Computed values

Sn2Pb3Si3 in Amm2 / PBEsol / volume per atom 30.9 Å3/atom
V2WSiGe5 in P1 / PET-MAD-S 1.6 (machine-learned potential) / volume per atom 14.2 Å3/atom
C8H8N2O2 in C2/c, under an applied pressure of 3 GPa / HSE06+D3 / volume per atom 8.0 Å3/atom [measured: C8H8N2O2 (C2/c) at ambient pressure: volume 9.38 Å³/atom (133 K, diffraction)]
WRuCoAl9 in R3 / PBEsol / volume per atom 14.4 Å3/atom
Li2RhGa in F-43m, +2.4% biaxial strain in the (001) plane / HSE12s / volume per atom 13.2 Å3/atom [measured: unstrained Li2RhGa (F-43m): volume 13.72 Å³/atom (diffraction)]
ZrGaAl2 in I4/mmm / PET-OMAD-S (machine-learned potential) / volume per atom 17.2 Å3/atom
Zn3Mg2S4Se in I-4m2 / r²SCAN / volume per atom 21.3 Å3/atom
K2LiAgPbO4 in Cm / r²SCAN / volume per atom 15.5 Å3/atom
Cu2HgSnSeTe3 in Ama2 / r²SCAN / volume per atom 28.9 Å3/atom
Ni4Sn3Sb in C2/c / PBEsol / volume per atom 16.7 Å3/atom
CsIBr6 in P-1 / r²SCAN / volume per atom 40.2 Å3/atom
RuFe2ZnC in P4/mmm, [001] axis strained uniaxially by +3.6% / PBEsol / volume per atom 11.5 Å3/atom